Computed values

Formula & Symmetry & Case & Theory & Remark & Result & measured \\
\hline
Ge2H6O2Se & Cmcm & - & r2SCAN+D3(BJ)-ATM & doubtful & directional harmonic mean hole mass ⟨1/mh*⟩⁻¹ 1.264 m_0 & - \\
Sn & Cmcm & +3% biaxial strain in the (001) plane, other dimensions held & r2SCAN+D3(BJ) & - & strain energy per atom 19.85 meV atom⁻¹; mean in-plane stress (negative in compression) 2.600 GPa & - \\
N8Ti3Y5 & R-3m & - & HISS & - & atomic volume 12.2 Å³/atom & - \\
Ni2P2Y & Fddd & - & LDA & - & N(E) within ~0.2 eV of EF 0.360 states/eV per atom & - \\
C5Nb2Si2Zr & P3m1 & - & GGA-PBEsol & - & N(E) within ~0.2 eV of EF 0.373 states/eV per atom & - \\
AlCuGaTe4 & P222 & - & GGA-PBEsol & - & atomic volume 28.5 Å³/atom & - \\
Cu5Mo & Cmmm & - & r²SCAN & - & atomic volume 12.3 Å³/atom & - \\
CdO6Sr2U & Fm-3m & - & PBEsol+U & - & lowest zone-center optical phonon frequency (negative if imaginary) -207.6 cm-1 & - \\
F6GaK2Li & Fm-3m & at p = 2.5 GPa & HSE06 & - & conduction-band effective mass 0.64 m_0 & - \\
PbCdSe2 & C2/m & - & LDA & doubtful: the gap is so narrow that the bands may be crossed or inverted & calculated electronic band gap 0.04 eV & - \\
1T-vanadium disulfide & - & at p = 1.5 GPa & rev-vdW-DF2 & - & atomic volume 16.2 Å³/atom & - \\
XeC2O4F2 & C2/m & at 1.5 GPa & HSE06+D3(BJ) & doubtful & directional harmonic mean hole mass ⟨1/mh*⟩⁻¹ 3.490 m_0 & - \\
LiO6Pb2Ti & I4/m & - & GGA-PBEsol & - & N(E) within ~0.2 eV of EF 0.314 states/eV per atom & - \\
HfMgSc & I4mm & - & r²SCAN & - & Debye temperature ΘD from the average sound velocity 314.9 K & - \\
AuBaSn & Pnma & - & r²SCAN & - & calculated electronic band gap 0.00 eV & - \\
cubic perovskite barium zirconate & - & optimized from Pm-3m input geometry & GGA-PBEsol & - & formation energy per atom -3.42 eV atom⁻¹ & formation enthalpy -1780 kJ/mol (298 K, Barin's thermochemical tables) \\